First-principles data

Formula; Space group; System; Method; Volume [Å³ per atom]; lab value
Ni2TaTe2; C2/m; no spin; r2SCAN+rVV10; 19.5; Ni2TaTe2 (Pnma): volume 19.68 Å³/atom (diffraction)
barium hexafluoridoplatinate(IV); R-3, #148; -; r2SCAN; 14.2; -